At the TM level, tetragonal ScPtZn (space group No. 107) shows a formation energy per atom of -0.8 eV per atom.

At the DFT (PBEsol) level, tetragonal europium dicarbide (space group No. 139) (remark: without LO-TO splitting) shows a top zone-centre optical mode of 1730 cm⁻¹. In experiments on EuC2 (C2/c), the highest zone-centre phonon is 1837 cm⁻¹ (powder, Raman).

At the r2SCAN+rVV10 level, rhombohedral ordered Sn0.5Ge2.5Pb2 (space group No. 160) shows a computed band gap of 0.0 eV.

At the PET-OMat-S (machine-learned potential) level, cubic Sr2ZrMnO6 (space group No. 225) (remark: not the ground state) shows a volume per atom of 13 Å³ per atom.

At the DFT (PBEsol) level, orthorhombic NbWSiP (space group No. 44) shows a volume per atom of 15 Å³ per atom.

According to SevenNet-0 (machine-learned potential), trigonal InB2P3 (space group No. 156) (remark: doubtful: the cell is unstable against strain in DFT) has an incompressibility of 77 GPa.

At the DFT (PBEsol) level, hexagonal ScAgO2 (space group No. 194) (+1% biaxial strain in the (0001) plane) shows a volume per atom of 14 Å³ per atom.

At the PET-OMAD-S (machine-learned potential) level, monoclinic K2CdCl4 (space group No. 12) shows a Voigt–Reuss–Hill shear modulus of 8.79 GPa, an E_Hill of 22.35 GPa, a frequency of the highest optical mode at Γ in the computed cell of 232.9 cm⁻¹, a ν_H of 0.271, a speed of sound (longitudinal, polycrystalline) of 3.078 km/s and a v_t (polycrystal) of 1.724 km/s.

According to BEEF-vdW, orthorhombic LaYRu2Co2B4 (space group No. 21) (-0.75% uniaxial strain along [100]) has a volume per atom of 14 Å³ per atom.

According to DFT (r2SCAN), MoNiAl2 (space group Fm-3m) (+2% biaxial strain in the (001) plane) has a volume per atom of 14 Å³ per atom.

According to DFT (r2SCAN), tetragonal LuCoIrGe2 (space group No. 119) (-1.5% biaxial strain in the (001) plane) has a unit-cell parameter a of 3.932 angstrom, a cell parameter along the c axis of 10.29 angstrom, a density of 11.93 g/cm³, a mean distance to the closest neighbouring atom of 2.510 angstrom, a minimum distance from Co to its nearest neighbors of 2.376 angstrom and a maximum first-shell bond length around cobalt of 2.376 angstrom.

According to rVV10, trigonal Sn3TeS3Se2 (space group No. 156) has a density of states within about 0.2 eV of the Fermi energy of 0.208 states/eV per atom, a Voigt–Reuss–Hill shear modulus of 14.12 GPa, an E_Hill of 37.17 GPa, an elastic stiffness c11 of 82.30 GPa, an elastic stiffness c12 of 33.25 GPa and an elastic stiffness c13 of 20.18 GPa.

At the WC level, YCuTl5 (space group P4/mmm) shows a density of states within about 0.2 eV of the Fermi energy of 0.534 states/eV per atom.

At the hybrid DFT (HSE06) level, orthorhombic VCrB2 (space group No. 38) (at 10 GPa) shows a computed band gap of 0.0 eV.

According to r2SCAN-L, Ru5Al3 (space group P-6m2) has a volume per atom of 14 Å³ per atom.

At the DFT (PBEsol) level, orthorhombic BeCd2S2Se (space group No. 44) shows a computed band gap of 1.2 eV.

At the DFT (PBEsol) level, monoclinic Cu2MgSiO4 (space group No. 12) shows an ε_s of 10.

At the hybrid DFT (HSE06) level, Al4N3P (space group P-43m) (+0.75% biaxial strain in the (001) plane) shows a computed min. direct gap of 0.688 eV.

At the DFT (LDA) level, monoclinic Ga3Al2Bi2Sb3 (space group No. 5) shows a mixing energy relative to Ga3Al2Sb5 and Ga3Al2Bi5 in the C2 structure of 4.282 meV per atom.

According to HSE06+D3(BJ), rhombohedral vanadium disulfide (space group No. 160) has a lowest zone-centre optic mode frequency (negative when imaginary) of 239.3 cm⁻¹.

At the DFT (r2SCAN) level, cubic Li8PoTe3 (space group No. 221) shows a formation energy per atom of -1.1 eV per atom.

At the r2SCAN50 level, Ag2TlInI4 (space group P2/m) (on the lattice of Na2TlInI4) shows a computed band gap of 4.7 eV.

At the DFT (r2SCAN) level, K4SeTe (space group P4/mmm) shows a lowest zone-centre optic mode frequency (negative when imaginary) of 65.95 cm⁻¹, a mean phonon thermal conductivity κ_ph at a temperature of 300 K of 1.994 W m-1 K-1, a phonon thermal conductivity κ_ph in the plane normal to c at room temperature of 2.066 W m-1 K-1, a phonon thermal conductivity along the c-axis at room temperature of 1.851 W m-1 K-1 and a mean phonon thermal conductivity κ_ph at room temperature, excluding phonon-isotope scattering of 2.012 W m-1 K-1.

At the PET-OMAD-S (machine-learned potential) level, tetragonal MgCuP (space group No. 129) shows a volume per atom of 15 Å³ per atom.

According to hybrid DFT (HSE06), triclinic Mg2Si2P2SbAs (space group No. 1) (remark: doubtful: it includes the strain energy of another functional's geometry) has a mixing energy relative to MgSiPAs and MgSiPSb in the Cc structure of 9.818 meV per atom.

According to DFT (PBEsol), tetragonal VCu (space group No. 129) (at 16 GPa) has a density of states within about 0.2 eV of the Fermi energy of 1.088 states/eV per atom and an avg. Fermi velocity v_F of 2.453 10⁵ m/s.

At the DFT (r2SCAN) level, monoclinic Mg2Zn4S2TeSe3 (space group No. 5) shows an ε_s of 9.

According to rev-vdW-DF2, rhombohedral hafnium diselenide (space group No. 166) (+3% biaxial strain in the (0001) plane) has a computed min. direct gap of 1.368 eV. Measurements on unstrained HfSe2 (1T, P-3m1) find a smallest direct gap of 2.02 eV (reflectivity).

At the rVV10 level, BaAg2PtAu (space group I4mm) (on the lattice of BaMg2PtAu) shows a computed band gap of 0.0 eV.

At the DFT (r2SCAN) level, monoclinic Ba2MgO2Cl2 (space group No. 12) shows a computed band gap of 4.4 eV.

At the DFT (r2SCAN) level, orthorhombic Hf2Zn2Sn (space group No. 65) shows a formation energy per atom of -0.3 eV per atom.

According to CAM-B3LYP, tetragonal NaMgSb (space group No. 129) has a computed band gap of 4.2 eV.